Simulation summary

L12 NbCo3(111) surface in Pm-3m, slab thickness = 10.3 Å; PBE; calculated E_gap 0.00 eV
CrTiHfN3 in I4mm, (110) surface, 4.3 Å film; LDA; calculated E_gap 0.00 eV
alpha-Li3Sb; GW (G0W0 from PBE); calculated E_gap 1.04 eV [measured: band gap = 1.0 eV (α, Na3As type, thermal gap, approximate)]
simple cubic Ge(111) surface, slab thickness = 7.7 Å; PBEsol; calculated E_gap 0.00 eV
1T-SnSe2 in P-3m1; HSEsol; calculated E_gap 0.90 eV [measured: band gap = 1.0 eV (n-type)]
LaScBiAlO6 in R3; r2SCAN; calculated E_gap 2.79 eV
Sc3InGa2N6 in Cm; PBE; calculated E_gap 1.29 eV
cubic ZrN(001) surface, slab thickness = 6.8 Å; WC; calculated E_gap 0.00 eV [measured: bulk ZrN (Fm-3m): band gap = 0 eV (a metal, no gap)]